At the r2SCAN meta-GGA level, the (11-20) surface of WOsB4 (P-6m2) shows an E_surf of 3.28 J/m2. According to r2SCAN meta-GGA, Cr3Si-type Nb₃Os has a V/N of 17.0 Å3/atom. In the lab, it shows a volume of 16.93 Å³/atom (diffraction). At the PET-MAD (on structures that it relaxed, not DFT) level, a (0 0 1) slab of tetragonal HfMg₂Rh (P4/nmm, No. 129) shows an E_a(N₂(g) dissociative adsorption, MLIP//MLIP) of 0.61 eV and an activation energy for N₂* dissociation (ML potential energies and geometries) of 0.30 eV. At the r2SCAN meta-GGA level, hexagonal Au₃LiNa₂ (P6₃/mmc, No. 194) shows a net magnetization of 0.00 Bohr magnetons per atom. At the r²SCAN+rVV10 level, the (100) surface of BaTaO2N (P4/mmm) (remark: may be polar) shows an E_surf of 1.49 J/m2. At the r2SCAN meta-GGA level, trigonal Al₁₀C₁₀Ho₃Rb (P-3m1, No. 164) shows a mass per unit volume of 5.11 g cm⁻³ and an energy relative to competing phases of 46 meV/atom. At the PBE0 level, cubic BeO₄RbV (F-43m, No. 216) shows a theoretical band gap of 5.81 eV. According to VASP (PBEsol, Makov-Payne), V_O3 (threefold site) adjacent to Nb and Si in HfO₂ with Δμ(O) = −3 eV has a first-electron lattice relaxation energy E_rel of 0.860 eV, an optical ionization energy of the first trapped electron of 2.53 eV, a correlation energy U of the defect center of 0.462 eV and an E_b of 0.389 eV. According to r2SCAN meta-GGA, hexagonal Al₉BaIr₂ (P6/mmm, No. 191) has a mass per unit volume of 5.45 g cm⁻³, an energy relative to competing phases of -33 meV/atom, a cohesive energy of the solid of 4.68 eV/atom and a Fermi-level density of states of 0.13 per eV per atom. At the r²SCAN+rVV10 level, orthorhombic AgCl₃Rb₂ (Pnma, No. 62) shows a self-trapping energy E_ST of a hole of 0.56 eV and a position of the hole polaron level relative to the valence band edge of 1.40 eV. At the an optimally tuned hybrid with spin-orbit coupling level, ZnB4O7 (Cmcm) shows a theoretical band gap of 9.52 eV. According to optB86b-vdW, hexagonal As₄CsIO₆ (P6/mmm, No. 191) has a mass per unit volume of 4.57 g cm⁻³ and an energy relative to competing phases of -47 meV/atom.